Simulation summary

Formula & Symmetry & Case & Functional & Remark & Result & measured \\
\hline
NaSeO$_{4}$ & #2 & - & HISS & - & elastic Debye temperature θ$_{D}$ 301.9 K & - \\
In$_{2}$Ge$_{2}$Te$_{7}$ & #227 & - & HSE & - & cell volume per atom 31.5 Å^3/atom & - \\
Ga$_{2}$CaS$_{2}$Se$_{2}$ & #66 & on the lattice of SrGa2S2Se2 & HSE12 & without LO-TO splitting & ω$_{max}$(Γ) 378 cm⁻¹ & - \\
SrTeO$_{4}$ & #13 & - & v2-sregTM & - & directional harmonic mean hole mass ⟨1/m$_{h}$*⟩⁻¹ 2.504 m0 & - \\
AuKF$_{6}$ & #148 & - & r²SCAN & - & E$_{form}$ -1.70 eV/atom & - \\
CrCuO$_{2}$ & #63 & - & SOGGA & - & maximum local spin moment 2.643 μB & CrCuO2 (R-3m): ordered moment 2.8 μB (single crystal, for Cr, 5 K, neutron diffraction) \\
AlAu$_{2}$In & #123 & - & r²SCAN & - & theoretical E$_{gap}$ 0.00 eV & - \\
B2 AlCo & #221 & +3.6% shear strain between [110] and [001] & MEAM (force field) & - & strain energy E$_{s}$ 6.615 meV/atom; τ 5.059 GPa & - \\